At the DFT (PBEsol) level, a nanosheet of ZrTe2 (+1% uniaxial strain along the shortest lattice vector) shows a min. optical phonon freq. at Γ (imag. as negative) of 97.93 cm⁻¹.
According to SevenNet-0 (machine-learned potential), orthorhombic KYTi2O6 (Amm2) has a min. optical phonon freq. at Γ (imag. as negative) of -70.66 cm⁻¹.
At the DFT (PBEsol) level, Al2PCl (R-3m) (on the lattice of In2PCl) shows a min. optical phonon freq. at Γ (imag. as negative) of -119.0 cm⁻¹.
According to DFT (PBE), orthorhombic CrNbO4 (Cmmm) (using the TiNbO4 cell parameters) has a min. optical phonon freq. at Γ (imag. as negative) of -49.27 cm⁻¹.
At the PBE+D3(BJ) level, Al4TeSe2S (P3m1) (+2.25% shear strain between [1-100] and [0001]) shows a min. optical phonon freq. at Γ (imag. as negative) of 21.96 cm⁻¹.
At the DFT (PBE) level, Cs2PtCl6 (Fm-3m) (+1.5% uniaxial strain along [001], other dimensions held) shows a min. optical phonon freq. at Γ (imag. as negative) of 39.71 cm⁻¹, an average high-frequency dielectric constant of 2.882, a n_avg (long-wavelength limit, mean over directions) of 1.698 and a double refraction (ne − no) of 0.000. When Cs2PtCl6 (Fm-3m) is measured, the refractive index is 1.757 (on a powder).
According to DFT-LDA, wurtzite InSb ((11-20)-plane biaxial strain: +3%) has a min. optical phonon freq. at Γ (imag. as negative) of 33.36 cm⁻¹.
At the PET-OMAD-S+D3(BJ) (machine-learned potential) level, a nanosheet of Sb2Te3 (biaxial strain ε∥ = +1%) shows a min. optical phonon freq. at Γ (imag. as negative) of 47.56 cm⁻¹.
According to PET-OMAD-S (machine-learned potential), orthorhombic WTiSi4 (Cmme) has a min. optical phonon freq. at Γ (imag. as negative) of 98.11 cm⁻¹.
At the DFT (PBE) level, rhombohedral MgZnO2 (R-3m) ((0001)-plane biaxial strain: +1%) shows a min. optical phonon freq. at Γ (imag. as negative) of 146.5 cm⁻¹, an average high-frequency dielectric constant of 4.109, a n_avg (long-wavelength limit, mean over directions) of 2.027 and a double refraction (ne − no) of -0.025.
At the PET-MAD-S 1.6 (machine-learned potential) level, trigonal In5ScN6 (P31m) shows a min. optical phonon freq. at Γ (imag. as negative) of 94.49 cm⁻¹.
According to PET-MAD-S 1.6+D3(BJ) (machine-learned potential), trigonal InGa3S4 (P3m1) has a min. optical phonon freq. at Γ (imag. as negative) of 15.78 cm⁻¹.
According to MACE-MPA-0+D3(BJ) (machine-learned potential), trigonal BiSb5Se6 (P3m1) has a min. optical phonon freq. at Γ (imag. as negative) of 22.43 cm⁻¹.
According to MACE-MPA-0 (machine-learned potential), MgPbTi2O6 (I4mm) has a min. optical phonon freq. at Γ (imag. as negative) of -39.08 cm⁻¹.
At the MACE-MPA-0 (machine-learned potential) level, MnCoB2 (P21/m) (remark: not the ground state) shows a min. optical phonon freq. at Γ (imag. as negative) of 169.0 cm⁻¹.
At the MACE-MPA-0 (machine-learned potential) level, rhombohedral Zr3Si3N8 (R3) shows a min. optical phonon freq. at Γ (imag. as negative) of 112.7 cm⁻¹.
At the DFT (PBEsol) level, D022 NbAl3 (sheared by +2.25% between the [110] and [001] axes) shows a min. optical phonon freq. at Γ (imag. as negative) of 174.0 cm⁻¹.
According to DFT (PBEsol), cubic Ga3AlN4 (P-43m) (+1.6% equibiaxial strain in (001), other strain components zero) has a min. optical phonon freq. at Γ (imag. as negative) of 187.1 cm⁻¹.
According to PET-MAD-S 1.6 (machine-learned potential), B2 MgPd (under uniaxial strain of +3% in the [001] direction, other dimensions fixed) has a min. optical phonon freq. at Γ (imag. as negative) of 224.1 cm⁻¹.
At the MS2 level, RbF (P63/mmc) (remark: doubtful) shows a min. optical phonon freq. at Γ (imag. as negative) of -99.30 cm⁻¹.
According to DFT (PBE), trigonal GeSi2 (P-3m1) ((0001)-plane biaxial strain: +2%) has a min. optical phonon freq. at Γ (imag. as negative) of 72.79 cm⁻¹.
At the MACE-MPA-0 (machine-learned potential) level, tetragonal ThGa2 (I4_1/amd) (+1.6% equibiaxial strain in (001), other strain components zero) shows a min. optical phonon freq. at Γ (imag. as negative) of 52.07 cm⁻¹.
According to DFT (PBEsol), rhombohedral NaSbN2 (R-3m) has a min. optical phonon freq. at Γ (imag. as negative) of 137.5 cm⁻¹, an average high-frequency dielectric constant of 5.957 and a n_avg (long-wavelength limit, mean over directions) of 2.441.
At the DFT (PBE) level, trigonal Ga2AlSbAs2 (P3m1) shows a min. optical phonon freq. at Γ (imag. as negative) of 48.56 cm⁻¹.